[PBEsol ΔSCF, scaled to measurement] CaLu2O4 [Pnma, No. 62], site: Lu: est. first 4f-to-5d transition energy of Ce(III) in absorption = 2.50 eV